compound; symmetry; case; method; remark; result; experiment
defect chalcopyrite CdGa2S4; I-4; -; GGA-PBEsol; -; electron band mass 0.21 m₀; electron mass = 0.19 m_e (single crystal, in the basal plane, 10 K, analysis of measured exciton spectra)
Al2CuIr; P4/mmm; -; GGA-PBEsol; -; average volume per atom 13.2 Å3/atom; -
fcc Re; -; -; GGA-PBEsol; -; average volume per atom 14.6 Å3/atom; Re (P63/mmc): volume = 14.71 Å³/atom (diffraction)
2H-CSi; P63mc; (0001) plane strained biaxially by +1.5%; GFN1-xTB (tight binding); -; calculated minimum direct band gap 4.282 eV; unstrained CSi (cubic, F-43m): smallest direct gap = 6.0 eV (300 K)
As2Os; Pnnm; in the unit cell of FeAs2; GGA-PBEsol; doubtful; hole effective mass (harmonic mean over directions) 0.924 m₀; -
HgLa; R-3m; -; r²SCAN; -; N(E) within ~0.4 eV of EF 1.101 states/eV per atom; -
OS3Zn4; P-43m; -; GGA-PBE; -; mixing energy relative to ZnS and ZnO in the F-43m structure 68.24 meV/atom; -
sudburyite (PdSb); -; -; GGA-PBEsol; -; "C13 90.97 GPa; C33 187.8 GPa; C44 45.01 GPa; Poisson's ratio νH in the Hill approximation 0.371; polycrystalline longitudinal sound velocity 4.230 km s⁻¹; transverse acoustic velocity vT in polycrystalline form 1.916 km s⁻¹"; -
NiAs-type SnCu; P63/mmc; -; PBE+D3(BJ)+SOC; -; calculated band gap Eg 0.00 eV; -
rock-salt NTi; Fm-3m; -; r²SCAN; -; "λe-ph 0.760; 300 K electron mean free path 3.713 nm"; -
BCLi; P63/mmc; -; GGA-PBE; -; calculated band gap Eg 0.85 eV; -
Al3Rh; P-6m2; -; r²SCAN; -; average volume per atom 15.1 Å3/atom; -
Ca3Sb2; P-3m1; -; GGA-PBE; doubtful: it relaxed to a cell whose proportions differ from the given one's by over 8%; calculated band gap Eg 0.81 eV; -
Cd3HgS4; P-43m; -; PET-OMAD-S (machine-learned potential); -; "transverse acoustic velocity vT in polycrystalline form 1.714 km s⁻¹; Debye temperature derived from elastic moduli 197.2 K"; -
CaC2; I4/mmm; +2.4% biaxial strain in the (100) plane, other dimensions held; r²SCAN; -; calculated minimum direct band gap 2.783 eV; -
K2Te; Fm-3m; -; optB88-vdW; -; lowest ω_opt(Γ) (< 0 if imaginary) 107.2 cm⁻¹; -
C3NbTaTi; I4mm; -; GGA-PBE; -; heat of formation -0.76 eV atom⁻¹; -
CuAu-ordered InGaP2; P-4m2; -; rSCAN; -; calculated band gap Eg 1.34 eV; InGaP2 (phase not stated): band gap = 1.83 eV (p-type layer in tandem cell)
hcp Mg; -; -; r²SCAN; -; "lowest ω_opt(Γ) (< 0 if imaginary) 134.0 cm⁻¹; phonon-limited basal-plane resistivity at 300 K 4.380 μΩ cm; c-axis electron-phonon resistivity at 300 K 3.739 μΩ cm; λe-ph 0.230; 300 K electron mean free path 26.90 nm"; resistivity = 4.55 μΩ cm (hcp, single crystal, in the basal plane, 293 K), resistivity = 3.94 μΩ cm (single crystal, along c, 300 K), electron–phonon coupling constant = 0.29 (hcp, tunnelling, proximity tunnel effect)
CaCu5; P6/mmm; -; PET-OMAD-S (machine-learned potential); -; "modulus of rigidity (Hill average) 44.40 GPa; Hill-averaged Young's modulus 115.8 GPa; C11 144.1 GPa; C12 65.43 GPa; C13 71.58 GPa; C33 187.2 GPa"; -
Ga3P4Sb; I-42m; -; GFN1-xTB (tight binding); -; average volume per atom 23.8 Å3/atom; -
CNb; P-6m2; -; optB88-vdW; -; "N(E) within ~0.2 eV of EF 0.828 states/eV per atom; ⟨vF⟩ 3.639 10⁵ m/s"; -
wurtzite BP; -; -; HSE06; -; calculated band gap Eg 1.70 eV; BP (F-43m): band gap = 2.0 eV (298 K)
AlBGaP3; P3m1; -; GGA-PBEsol; without LO-TO splitting; highest optical phonon frequency at Γ 706 cm⁻¹; -